We ran r2SCAN meta-GGA on a mercury-on-zinc substitution (site 1 of 3) in ordered Mg0.25Zn0.75S in Cm, #8 (1/12 substitution) and found that its lattice constant a is 14.34 Å, its lattice constant b is 3.880 Å, its lattice constant c is 6.728 Å, its mean distance from the doped site to its 4 nearest neighbours is 2.527 Å and its change in volume per atom is 1.796 %. We ran r2SCAN meta-GGA on Cu substituting for Fe (next to 6 Fe, 4 Ti and 4 Zr) in ZrTi2Fe3 in P4/mmm (1 in 12) and found that its lattice constant a is 3.006 Å, its lattice constant c is 9.154 Å, its mean distance from the doped site to its 14 nearest neighbours is 2.833 Å and its change in volume per atom is 0.820 %. When a lanthanum-on-calcium substitution in CaC6 in P6_3/mmc, #194 (1/8 substitution) is calculated with r2SCAN meta-GGA, the lattice constant a is 4.325 Å, the lattice constant c is 9.055 Å, the mean distance from the doped site to its 12 nearest neighbours is 2.754 Å and the change in volume per atom is 1.238 %. When ZnNiBe6 in R-3m, #166 is calculated with r2SCAN meta-GGA, the lattice constant a is 3.677 Å and the lattice constant c is 18.18 Å. We ran r2SCAN meta-GGA on a rhodium-on-tin substitution in NaCl-type SnSe (1/27 substitution) and found that its lattice constant a is 5.978 Å, its mean distance from the doped site to its 6 nearest neighbours is 2.770 Å and its change in volume per atom is -1.264 %. We ran r2SCAN meta-GGA on Zr3Hf3GeSi2 in P-62m, #189 and found that its lattice constant a is 7.382 Å, its lattice constant c is 3.731 Å, its density is 8.844 g/cm³, its mean distance to the nearest neighbour is 2.779 Å and its mean distance from Hf to its 11 nearest neighbours is 3.067 Å. When BiSn5Y8 in I-4, #82 is calculated with r2SCAN meta-GGA, the lattice constant a is 9.316 Å and the lattice constant c is 9.305 Å. We ran r2SCAN meta-GGA on Al5Ir4Ta in P4/mmm, #123 and found that its lattice constant a is 2.955 Å, its lattice constant c is 16.06 Å, its density is 12.84 g/cm³, its mean distance to the nearest neighbour is 2.608 Å and its shortest distance between two atoms is 2.577 Å. We ran r2SCAN meta-GGA on RuYP in P-62m, #189 and found that its lattice constant a is 6.844 Å and its lattice constant c is 3.767 Å. When As substituting for Te (next to 4 Hg) in Cd2Hg2ZnTe5 in I-4m2 (4% As) is calculated with r2SCAN meta-GGA, the lattice constant a is 4.542 Å, the lattice constant c is 32.56 Å, the mean distance from the doped site to its 4 nearest neighbours is 2.567 Å and the change in volume per atom is -1.070 %. When a mercury-on-zinc substitution (site 1 of 3) in Zn4Ag3PdSr2 in P-4m2, #115 (x_Hg = 25%) is calculated with r2SCAN meta-GGA, the lattice constant a is 4.587 Å, the lattice constant c is 10.50 Å and the change in volume per atom is 4.229 %. When Al6PtIr29 in Cmmm, #65 is calculated with r2SCAN meta-GGA, the lattice constant a is 11.53 Å, the lattice constant b is 11.61 Å and the lattice constant c is 7.615 Å. In the lab, RuGe (P213) shows a = 4.846 Å (FeSi type, x-ray diffraction). We ran r2SCAN meta-GGA on B20 RuGe in P2_13, #198 and found that its lattice constant a is 4.857 Å. When Bi substituting for Sn in ZrSn2PtS8 in C2/m (1 in 4) is calculated with r2SCAN meta-GGA, the lattice constant a is 12.57 Å, the lattice constant b is 7.496 Å, the lattice constant c is 7.147 Å, the mean distance from the doped site to its 6 nearest neighbours is 2.713 Å and the change in volume per atom is 2.326 %. When Fe4Pt4Ni5 in P-1 is calculated with GGA-PBEsol, the lattice constant a is 3.654 Å, the lattice constant b is 6.874 Å and the lattice constant c is 6.875 Å. When Fe substituting for Si in Hf5Si3 in P63/mcm (8.33% Fe) is calculated with r2SCAN meta-GGA, the lattice constant a is 7.854 Å, the lattice constant c is 5.510 Å, the mean distance from the doped site to its 11 nearest neighbours is 2.856 Å and the change in volume per atom is 0.289 %. In the lab, Ag2W2O7 (P-1) shows a = 6.033, b = 7.051, c = 7.735 Å (single crystal, single-crystal XRD, on the paper's own axes). We ran r2SCAN meta-GGA on Ag2W2O7 in P-1 and found that its lattice constant a is 6.014 Å, its lattice constant b is 7.084 Å and its lattice constant c is 7.605 Å. When a tungsten-on-titanium substitution (13-fold site) in In2FeTi6 in P-62m, #189 (1/18 substitution) is calculated with r2SCAN meta-GGA, the lattice constant a is 7.631 Å, the lattice constant c is 3.115 Å, the mean distance from the doped site to its 13 nearest neighbours is 2.981 Å and the change in volume per atom is -0.660 %. We ran r2SCAN meta-GGA on an yttrium-on-hafnium substitution (4-fold site) in PdHf6As2 in P31m, #157 (1/18 substitution) and found that its lattice constant a is 7.542 Å, its lattice constant c is 3.587 Å, its mean distance from the doped site to its 4 nearest neighbours is 2.788 Å and its change in volume per atom is 1.383 %. We ran r2SCAN meta-GGA on FeAg2ZnO4 in P2/m and found that its lattice constant a is 5.204 Å, its lattice constant b is 3.028 Å and its lattice constant c is 6.483 Å. We ran r2SCAN meta-GGA on MoTiC in I4_1md, #109 and found that its lattice constant a is 4.248 Å, its lattice constant c is 8.578 Å, its density is 6.686 g/cm³, its mean distance to the nearest neighbour is 2.039 Å and its shortest distance between two atoms is 2.031 Å. We ran r2SCAN meta-GGA on Mn3Pd4Zn in I4/mmm and found that its lattice constant a is 4.092 Å and its lattice constant c is 13.99 Å. When a nitrogen-on-oxygen substitution (2-fold site) in H8CdCuO4Cl4 in P-1, #2 (1/8 substitution) is calculated with GGA-PBEsol, the lattice constant a is 3.961 Å, the lattice constant b is 6.953 Å, the lattice constant c is 8.610 Å, the mean distance from the doped site to its 2 nearest neighbours is 1.037 Å and the change in volume per atom is 1.309 %. Experimentally, Sc2Se3 (Fddd) has a = 7.668, b = 10.846 Å (diffraction cell quoted from ICSD 651804, on the paper's own axes). When Sc2Se3 in Fddd, #70 is calculated with r2SCAN meta-GGA, the lattice constant a is 7.737 Å, the lattice constant b is 10.89 Å and the lattice constant c is 23.10 Å. We ran GGA-PBEsol on GaMn2Ge in I4mm, #107 and found that its lattice constant a is 2.709 Å, its lattice constant c is 14.24 Å, its density is 8.016 g/cm³, its mean distance to the nearest neighbour is 2.419 Å and its shortest distance between two atoms is 2.337 Å. We ran r2SCAN meta-GGA on NiSbTe in P2_13, #198 and found that its lattice constant a is 6.343 Å, its density is 8.020 g/cm³, its mean distance to the nearest neighbour is 2.616 Å and its shortest distance between two atoms is 2.612 Å. When a gallium-on-silicon substitution in TiZr4ScSi4 in P4/m, #83 (1/16 substitution) is calculated with r2SCAN meta-GGA, the lattice constant a is 6.986 Å, the lattice constant c is 3.753 Å, the mean distance from the doped site to its 9 nearest neighbours is 2.775 Å and the change in volume per atom is 0.374 %. When Mn4Co5Ni in P4/mmm is calculated with GGA-PBEsol, the lattice constant a is 2.803 Å, the lattice constant c is 13.93 Å, the density is 8.696 g/cm³, the mean distance to the nearest neighbour is 2.414 Å and the mean distance from Ni to its 8 nearest neighbours is 2.430 Å. We ran r2SCAN meta-GGA on Cu3AsS3Se in Cm, #8 and found that its lattice constant a is 13.01 Å, its lattice constant b is 15.02 Å and its lattice constant c is 7.572 Å. When GaIn5Sb6 in P1, #1 is calculated with GGA-PBEsol, the lattice constant a is 6.468 Å, the lattice constant b is 7.906 Å and the lattice constant c is 9.100 Å. We ran GGA-PBEsol on TaMn2Ge in P4/mmm and found that its lattice constant a is 4.085 Å and its lattice constant c is 3.070 Å. When a lead-on-indium substitution in In2Si2O7 in C2/m, #12 (1/6 substitution) is calculated with r2SCAN meta-GGA, the lattice constant a is 6.722 Å, the lattice constant b is 8.694 Å, the lattice constant c is 4.708 Å, the mean distance from the doped site to its 6 nearest neighbours is 2.363 Å and the change in volume per atom is 1.864 %.